DFT results

cubic SnS (P2_13, cubic), (1 0 0)-oriented surface by r2SCAN+rVV10 -> ionization potential 4.65 eV [expt.: SnS (Pnma): ionisation energy = 4.71 eV (single crystal, (100) face, XPS valence band edge and secondary electron cutoff)]
monoclinic ScTaO4 (P2_1/c, monoclinic) by r2SCAN -> ε_inf 4.85, min ω_opt(Γ) 74 cm^-1, ω_max(Γ) with LO–TO splitting 865 cm^-1, mean wavenumber of the polar vibrational modes 99 cm^-1, minimum eigenvalue of the static dielectric tensor 32.3
orthorhombic LaCu2O4 (Cmmm, orthorhombic) by r2SCAN (remark: the magnetic order is undecided) -> largest atom-resolved magnetic moment 0.43 μB, μ0M 0.00 T, spin polarization ratio at the Fermi energy (absolute value) 0.00 %, FM stabilisation energy against the most favourable competing order -1 meV per magnetic atom
rhombohedral AgCu3V4O12 (R3, rhombohedral) by r2SCAN+U -> net magnetic moment μ 0.00 μ_B/atom